Computed values

1. α-B, (0001)-plane biaxial strain: +2.4%: DFT (PBEsol) softest optical mode frequency at q = 0 (negative if unstable) 482.8 cm⁻¹, mean electronic dielectric constant ε_∞ 9.443, orientationally averaged refractive index in the long-wavelength limit 3.073, extraordinary minus ordinary refractive index -0.446 [experiment: unstrained B (beta-rhombohedral, R-3m): electronic permittivity 8.4 (polycrystal, short-wavelength side of the 21 um absorption band); unstrained B (phase not stated): refractive index 3.44 (at 450 nm)]
2. Sr3SSe2 (space group P-3m1), P = 1 GPa: r²SCAN+D3(BJ) softest optical mode frequency at q = 0 (negative if unstable) 85.48 cm⁻¹, mean electronic dielectric constant ε_∞ 4.633, orientationally averaged refractive index in the long-wavelength limit 2.153, extraordinary minus ordinary refractive index -0.002
3. ZnAgLaAs2 (space group P3m1): DFT (r2SCAN) softest optical mode frequency at q = 0 (negative if unstable) 55.48 cm⁻¹, orientation-averaged phonon thermal conductivity at 300 K 1.621 W m⁻¹ K⁻¹, lattice thermal conductivity perpendicular to the c axis at 300 K 1.934 W m⁻¹ K⁻¹, direction-averaged lattice contribution to the thermal conductivity at 300 K with every element isotopically pure 1.625 W m⁻¹ K⁻¹
4. Li2MgGa (space group Fm-3m): vdW-DF-cx softest optical mode frequency at q = 0 (negative if unstable) 147.9 cm⁻¹
5. TiN2O6F2 (space group P-3): r²SCAN+D3(BJ) softest optical mode frequency at q = 0 (negative if unstable) 133.4 cm⁻¹
6. Ba4Zr3PbO12 (space group Im-3m): DFT (PBEsol) softest optical mode frequency at q = 0 (negative if unstable) -43.39 cm⁻¹, mean electronic dielectric constant ε_∞ 5.044, orientationally averaged refractive index in the long-wavelength limit 2.246, extraordinary minus ordinary refractive index 0.000
7. Heusler AlCu2Ti: DFT (PBEsol) softest optical mode frequency at q = 0 (negative if unstable) 142.6 cm⁻¹, λ_ep 0.282, conduction-electron mean free path at 300 K 7.050 nm
8. SrAuSb (space group P-6m2), -0.8% uniaxial strain along [11-20]: MACE-MPA-0 (machine-learned potential) softest optical mode frequency at q = 0 (negative if unstable) 27.31 cm⁻¹
9. VSe (space group P6_3/mmc), ε_biax = -2.4% in the (0001) plane, all other strains zero: DFT (r2SCAN) (remark: not the ground state) softest optical mode frequency at q = 0 (negative if unstable) 165.8 cm⁻¹
10. RhCsF6 (space group R-3): DFT (PBEsol) softest optical mode frequency at q = 0 (negative if unstable) 42.08 cm⁻¹
11. Y2Au2In (space group Cmmm): PET-MAD-S 1.6 (machine-learned potential) softest optical mode frequency at q = 0 (negative if unstable) 66.35 cm⁻¹
12. delafossite CuInO2 (space group R-3m), +0.75% uniaxial strain along [11-20]: MACE-MPA-0 (machine-learned potential) softest optical mode frequency at q = 0 (negative if unstable) 112.2 cm⁻¹
13. B7N5P2 (space group I-4m2): MACE-MPA-0 (machine-learned potential) (remark: doubtful: it relaxed to a cell whose proportions differ from the given one's by over 8%) softest optical mode frequency at q = 0 (negative if unstable) 165.2 cm⁻¹
14. Fr2CsH3 (space group I4/mmm), on the lattice of Fr2RbH3: DFT (PBEsol) softest optical mode frequency at q = 0 (negative if unstable) 22.33 cm⁻¹, mean electronic dielectric constant ε_∞ 3.777, orientationally averaged refractive index in the long-wavelength limit 1.943, extraordinary minus ordinary refractive index -0.002
15. AlB2 (space group P6/mmm): DFT-LDA softest optical mode frequency at q = 0 (negative if unstable) 301.2 cm⁻¹
16. GaAlMg3Se6 (space group R3m), +3% strain along [1-100], no Poisson relaxation: PET-OMAD-S+D3(BJ) (machine-learned potential) softest optical mode frequency at q = 0 (negative if unstable) 18.57 cm⁻¹
17. AlSb (space group P6_3/mmc): hybrid DFT (HSE06) softest optical mode frequency at q = 0 (negative if unstable) 113.5 cm⁻¹
18. GaCaAsO (space group P6_3mc): DFT (r2SCAN) softest optical mode frequency at q = 0 (negative if unstable) 57.00 cm⁻¹
19. SnTi3 (space group Pm-3m): vdW-DF-cx softest optical mode frequency at q = 0 (negative if unstable) 164.7 cm⁻¹
20. In2ZnS2Se2 (space group P1), P = 4 GPa: PET-OMat-S+D3(BJ) (machine-learned potential) softest optical mode frequency at q = 0 (negative if unstable) 70.70 cm⁻¹
21. La4NiPt3Si4 (space group C2), at 0.5 GPa: DFT (r2SCAN) softest optical mode frequency at q = 0 (negative if unstable) 65.66 cm⁻¹
22. hexagonal-diamond Ge (space group P63/mmc), +1.2% biaxial strain in the (11-20) plane: AM05 softest optical mode frequency at q = 0 (negative if unstable) 54.57 cm⁻¹
23. BiIn2SbO8 (space group Immm): MACE-MPA-0 (machine-learned potential) softest optical mode frequency at q = 0 (negative if unstable) 76.44 cm⁻¹
24. SnMn2CdO6 (space group R3), constrained to the ZnMn2SnO6 lattice: DFT (PBEsol) softest optical mode frequency at q = 0 (negative if unstable) 118.0 cm⁻¹
25. In2ZnAu (space group P6_3/mmc): PET-OMAD-S (machine-learned potential) softest optical mode frequency at q = 0 (negative if unstable) -51.70 cm⁻¹
26. ZnAu2GeSe4 (space group I-42m): DFT (r2SCAN) softest optical mode frequency at q = 0 (negative if unstable) -37.92 cm⁻¹
27. AlAgNiZr (space group P-3m1): EAM (force field) softest optical mode frequency at q = 0 (negative if unstable) 75.13 cm⁻¹
28. SnGe4Si (space group Imm2), P = 4.5 GPa: DFT (r2SCAN) softest optical mode frequency at q = 0 (negative if unstable) 60.13 cm⁻¹
29. Al2In3AsSb4 (space group R3m), P = 1 GPa: DFT (r2SCAN) softest optical mode frequency at q = 0 (negative if unstable) 28.46 cm⁻¹
30. M-type TaLuO4, (001)-plane biaxial strain: -2.4%: DFT (PBEsol) softest optical mode frequency at q = 0 (negative if unstable) 112.8 cm⁻¹, mean electronic dielectric constant ε_∞ 4.901, orientationally averaged refractive index in the long-wavelength limit 2.214 [experiment: unstrained TaLuO4 (M'-type fergusonite, P2/a, P2/c): electronic permittivity 4.18 (ceramic, 300 K, infrared reflectivity fit)]
31. Zn4BeS3Te2 (space group R3m), (10-10)-plane biaxial strain: -1%: DFT (r2SCAN) softest optical mode frequency at q = 0 (negative if unstable) 34.33 cm⁻¹
32. Cu3SbS4 (space group P-43m): hybrid DFT (HSE06) softest optical mode frequency at q = 0 (negative if unstable) 65.97 cm⁻¹